DFT results

When monoclinic Hf5 Se2 Te6 (space group C2/m) is calculated with MACE-MPA-0 (machine-learned potential), the volume per atom is 28.3 Å3/atom.

We ran DFT (PBEsol) on cubic Co2 Ga1 V1 (space group Pm-3m) and found that its volume per atom is 11.6 Å3/atom. In experiments on Co2 Ga1 V1 (Fm-3m), the volume is 12.08 Å³/atom (diffraction).

When tetragonal Rh1 Ru1 Zr6 (space group I4/mmm) (-2.4% biaxial strain in the (001) plane) is calculated with r²SCAN+rVV10, the volume per atom is 19.6 Å3/atom.

When Pb2Sn2HgS5 (space group Cm) (+0.5% biaxial strain in the (001) plane) is calculated with HSE06 hybrid DFT, the volume per atom is 26.2 Å3/atom.

When CoB (space group P-6m2) is calculated with DFT-LDA, the volume per atom is 7.9 Å3/atom. Experiment gives CoB (Pnma) a volume of 7.86 Å³/atom (diffraction).

We ran rVV10 on triclinic C6H12N4O8Si (space group P-1) and found that its volume per atom is 9.8 Å3/atom. In experiments on it, the volume is 10.42 Å³/atom (173 K, diffraction).

When rhombohedral Bi1 Cu3 (space group R-3m) is calculated with DFT (PBEsol), the volume per atom is 15.4 Å3/atom.

When SnTe (space group F-43m) is calculated with MS-B86bl, the volume per atom is 46.4 Å3/atom. As measured, SnTe (Fm-3m) has a volume of 31.11 Å³/atom (diffraction).